Computed values

demicheleite-(Br) (BiSBr) (space group Pnma), -4.5% biaxial strain in the (100) plane by PBE+D3 → energy relative to the unstrained cell 26.93 meV/atom, mean in-plane stress, positive in tension -3.767 GPa
HfFe₄Al₈ (space group I4/mmm, no. 139) by PBE → lattice constant a 8.567 Å, lattice constant c 4.971 Å
KSbS₂ (space group C2/c, no. 15), +1.12% shear, axes [001] and [010] by BLYP → mean electron effective mass 0.50 electron masses
Mn₃RhN (space group Pm3̄m, no. 221), at 6 GPa by PBE (remark: without LO-TO splitting) → highest zone-center phonon frequency 587 cm⁻¹
rutile GeO₂, at 5 GPa by rigid-ion Morse (force field) → volume 9 Å³ per atom [measured: GeO2 (P42/mnm) at ambient pressure: volume = 9.23 Å³/atom (diffraction)]
Pt₃Hg (space group Pm3̄m, no. 221), (111) biaxial strain, ε = +1.6% by r2SCAN → lattice constant a 4.053 Å, density 19.62 g/cm³, mean distance to the nearest neighbour 2.829 Å, shortest distance from Pt to its first shell of neighbours 2.829 Å, longest distance from Pt to its first shell of neighbours 2.902 Å, strain normal to the (111) plane -2.244 %
stannite-type Cu₂MnSnS₄, (100) biaxial strain, ε = -1.5% by PBE → lattice constant c 10.73 Å, density 4.351 g/cm³, mean distance to the nearest neighbour 2.339 Å, shortest distance from Cu to its first shell of neighbours 2.309 Å, longest distance from Cu to its first shell of neighbours 2.317 Å, strain normal to the (100) plane 1.996 % [measured: unstrained Cu2MnSnS4 (tetragonal, I-42m): density = 4.32 g/cm³ (X-ray density); unstrained Cu2MnSnS4 (I-42m): a = 5.514, c = 10.789 Å (single crystal, 15.2 K, single-crystal neutron diffraction)]
NbWS₃Se (space group C2/m, no. 12) by PBE+D3(BJ) → lattice constant a 24.94 Å, lattice constant b 3.259 Å, lattice constant c 5.648 Å, density 6.699 g/cm³, mean distance to the nearest neighbour 2.441 Å, β of the conventional cell 102.7 °
Y₂TaNbO₈ (space group C2, no. 5), (001) biaxial strain, ε = +1% by PBEsol → lattice constant a 7.029 Å, lattice constant b 11.01 Å, lattice constant c 5.050 Å, density 6.568 g/cm³, mean distance to the nearest neighbour 1.959 Å, shortest distance from Y to its first shell of neighbours 2.295 Å
Mg2AgSn2 (space group I41/amd), +0.75% biaxial strain in the (100) plane by PBE → density of states within about 0.2 eV of the Fermi level 0.407 states/eV per atom
SbAsN₂, two-dimensional structure, +1.5% equibiaxial in-plane strain by HSE06@PBE → ionization potential 5.4 eV
Ta2Ti2CN (space group Pm) by MS2 → density of states within about 0.2 eV of the Fermi level 0.477 states/eV per atom